DFT-PBEsol run on BaGaGeF (space group P4/nmm) finished: volume = 22 Å³/atom
r²SCAN+SOC run on ZnAgCaSi₂ (space group F222), atomic ordering with I4̄m2 symmetry finished: volume = 18 Å³/atom
rev-vdW-DF2 run on CaS₂C₂O₆H₆ (space group R3̄) finished: volume = 14 Å³/atom
PBEsol+D3(BJ) run on ordered AlP₀.₂As₀.₆Sb₀.₂ (space group C2), C2 atomic arrangement with 50% mixed pairs finished: volume = 23 Å³/atom
HSE12s run on Zn₄Pd₃AgBa₂ (space group C222) finished: volume = 22 Å³/atom
DFT-PBEsol run on SnTiScN (space group P3̄m1) finished: volume = 15 Å³/atom
HSE06+D3(BJ) run on C2H8ClN5O (space group P-1), -4.5% uniaxial strain along [001] finished: volume = 10 Å³/atom; vs experimental value: unstrained C2H8ClN5O (P-1): volume 9.67 Å³/atom (120 K, diffraction)
DFT-PBEsol run on Co₃Cr₂Mn (space group C2/m) finished: volume = 10 Å³/atom
r²SCAN+D3(BJ) run on C₂₆H₁₆ (space group P1̄), under an applied pressure of 1 GPa finished: volume = 8 Å³/atom; vs experimental value: C26H16 (P-1) at ambient pressure: volume 9.28 Å³/atom (123 K, diffraction)
DFT-PBEsol run on ZrHfGaC (space group P3m1) finished: volume = 16 Å³/atom
SCAN run on InNbF₃ (space group Pm3̄m) finished: volume = 16 Å³/atom
DFT-r2SCAN run on AgZrSc₄ (space group P4/mmm), +0.8% equibiaxial strain in (001) finished: volume = 23 Å³/atom
DFT-r2SCAN run on Cu₅PtNi₅W (space group Cm), under an applied pressure of 10 GPa finished: volume = 11 Å³/atom
r²SCAN0 run on B₄NP₂As (space group P3m1), under an applied pressure of 7.5 GPa finished: volume = 10 Å³/atom
DFT (LDA) run on 3R-copper indium oxide, [11̄00] axis strained uniaxially by -1.5% finished: volume = 13 Å³/atom; vs experimental value: unstrained CuInO2 (R-3m): volume 13.60 Å³/atom (diffraction)
DFT-PBEsol run on Sn₃Au₄Sb (space group I4/mmm) finished: volume = 23 Å³/atom
AM05 run on TiVO4 (space group I-4m2) finished: volume = 11 Å³/atom
DFT-PBEsol run on Os₃W (space group Pmmn) finished: volume = 14 Å³/atom
DFT (LDA) run on NiMoNb₂ (space group P4/mmm) finished: volume = 15 Å³/atom
DFT-PBEsol run on Co4PtGe4 (space group I4/mmm) finished: volume = 13 Å³/atom
HSE06+D3 run on MoCl₆ (space group P3̄1m), under an applied pressure of 1 GPa finished: volume = 25 Å³/atom
r²SCAN+D3(BJ) run on C₁₄H₁₂Ag₂F₆N₄S₄ (space group P1̄) finished: volume = 13 Å³/atom
rev-vdW-DF2 run on Zr₂GeBiTe₂ (space group P4̄m2) finished: volume = 24 Å³/atom
SevenNet-0 (machine-learned potential) run on Co₃Cr (space group I4/mmm), -1% equibiaxial strain in (001) finished: volume = 11 Å³/atom